Computed values

rhombohedral Ba4N2HI (#166) by MACE-MPA-0 (machine-learned potential) (remark: without LO-TO splitting) → highest zone-center phonon 585 cm-1
Li2GaAlO4 (I-4) by hybrid DFT (HSE06) (remark: without LO-TO splitting) → highest zone-center phonon 743 cm-1
BaZrO3 (I4/mcm), +1.5% shear strain between [110] and [001] by DFT (PBEsol) (remark: without LO-TO splitting) → highest zone-center phonon 788 cm-1 [experiment: unstrained BaZrO3 (cubic perovskite, Pm-3m): highest zone-centre phonon = 516 cm⁻¹ (single crystal, infrared reflectivity with Kramers-Kronig analysis)]
rhombohedral Bi2SSe2 (#166) by HSE06+D3 (remark: without LO-TO splitting) → highest zone-center phonon 232 cm-1